compound & symmetry & method & average volume per atom [Å3/atom] & measured \\
\hline
ZnAl$_2$O$_4$ spinel & No. 227 & GGA-PBEsol & 9.5 & volume 9.44 Å³/atom (diffraction) \\
TaMo & No. 65 & GGA-PBEsol & 16.3 & - \\
MoSeTe & No. 156 & DFT-LDA & 22.1 & - \\
CrSiTe$_3$ & No. 148 & rev-vdW-DF2 & 27.3 & - \\
C49-TiSi$_2$ & - & PET-MAD-S 1.6 (machine-learned potential) & 14.1 & TiSi2 (Fddd): volume 14.14 Å³/atom (diffraction) \\
B32 LiCd & - & PET-MAD-S 1.6 (machine-learned potential) & 18.5 & - \\
Sn2S3Se & Cm & PBE+D3(BJ) & 23.4 & - \\
CoNi2Al3 & P-3m1 & GGA-PBE & 12.0 & - \\
AgBiBa$_6$N$_2$ & No. 187 & r²SCAN+D3(BJ) & 33.2 & - \\
NbMoS$_4$ & No. 8 & PBE+D3(BJ) & 17.6 & - \\
PtAuBiSn & No. 156 & r²SCAN & 23.1 & - \\
CsI2Tl & P-3m1 & GGA-PBE & 52.5 & - \\